Computed values

AgCuIn2Se4 (space group I-4) (+1.5% shear strain between [001] and [100]) was studied in PBEsol (remark: without LO-TO splitting), where its highest optical phonon frequency at Γ equals 209 cm-1.
monoclinic NO2 (space group P21/c) was studied in HSE06+D3 (remark: without LO-TO splitting), where its highest optical phonon frequency at Γ equals 1931 cm-1. In the lab, NO2 (Im-3) shows a highest zone-centre phonon of 1724 cm⁻¹ (Raman).
Within PBEsol, ordered InP0.2As0.8 (space group I-4m2) (remark: without LO-TO splitting) is found to have a highest optical phonon frequency at Γ of 300 cm-1.
Within PET-OMat-S (machine-learned potential), CaZn2Ag2 (space group I4/mmm) (remark: without LO-TO splitting) is found to have a highest optical phonon frequency at Γ of 203 cm-1.